* SnSi₂Ge₃ (112̄0) (space group P3m1), H-passivated thin film, t = 8.1 Å: PBEsol ionization potential 4.54 eV
* platinum disulfide, neutral vacancy on the platinum sublattice (VPt) in a sheet, in-plane strain εxx = εyy = +2%, 36 atoms per cell: HSE06@PBE ionization potential 6.25 eV
* cubic gallium phosphide (110), 5.8 Å thick layer: PBEsol+D3 ionization potential 5.38 eV; vs observed: ionisation energy 5.95 eV ((110) face)
* NaLaOSe (112̄0) (space group R3m), 10.0 Å thick layer: r2SCAN ionization potential 4.36 eV
* CaHF (space group F-43m), (110) surface, 11.6 Å film: HSE06@PBE ionization potential 5.71 eV
* PbCl2-type barium chloride (001), 4.7 Å thick layer: r2SCAN ionization potential 8.13 eV
* Si₂Ge₂H, sheet, Cl substitution at the outermost H sites: LDA ionization potential 6.04 eV
* Ge₅SSeTe₃ (010) (space group Cm), 8.2 Å thick layer: PBE0@PBE ionization potential 5.48 eV
* MgZnO₂ (010) (space group Pmc2₁), 16.8 Å thick layer: HSE06@PBE ionization potential 6.51 eV
* orthorhombic perovskite barium cerate (001) (space group Pnma), 12.4 Å thick layer: r2SCAN ionization potential 5.32 eV
* zinc-blende gallium nitride (110) (space group F4̄3m), 11.1 Å thick layer: PBE ionization potential 5.79 eV; vs observed: GaN (P63mc): ionisation energy 7.5 eV (p-type; sum of electron affinity and band gap)
* H₂CrO₂ (space group Cmc2₁), sheet, number of layers: 2: r2SCAN (remark: not the ground state) ionization potential 2.71 eV